HSE06 gives Ga$_2$Al$_4$P$_3$Sb$_3$ (space group P-4m2, No. 115) a calculated energy gap of 1.1 eV. HSE06 gives Cs$_2$CaZn$_2$S$_4$ (space group C2/m, No. 12) (-1% uniaxial strain along [010]) a calculated energy gap of 3.6 eV. DD-RSH-CAM gives Ga$_6$PAs$_5$ (space group C2, No. 5) a calculated energy gap of 1.6 eV. HSE06 predicts that Au$_4$CuSn$_4$ (space group I-42m, No. 121) has a calculated energy gap of 0.0 eV. SCAN gives copper niobium selenide (space group I-42m, No. 121) a calculated energy gap of 0.3 eV. When Cu3NbSe4 (P-43m) is measured, the band gap is 2.14 eV (powder, optical absorption). r2SCAN+D3(BJ) predicts that 3R-tantalum carbosulfide (+2% biaxial strain in the (0001) plane) has a calculated energy gap of 0.0 eV. r2SCAN gives K2TaBr6 (space group Fm-3m) (-1.5% biaxial strain in the (001) plane) a calculated energy gap of 0.0 eV. GW (G0W0@PBEsol) gives LaInS2 (space group R-3m) (-1.5% biaxial strain in the (0001) plane) a calculated energy gap of 2.1 eV. WC gives CuPt$_4$Ni$_3$ (space group I4/mmm, No. 139) a calculated energy gap of 0.0 eV. HISS gives Ni$_8$Zn (space group I4/mmm, No. 139) (remark: doubtful: the cell isn't fully relaxed) a calculated energy gap of 0.0 eV. optB88-vdW gives GaScAl$_2$N$_4$ (space group I-4m2, No. 119) a calculated energy gap of 1.0 eV. HSEsol gives tetragonal silver gallium sulfide (+3% uniaxial strain along [100]) a calculated energy gap of 2.1 eV. When unstrained AgGaS2 (I-42d) is measured, the band gap is 2.7 eV (300 K, thermal gap).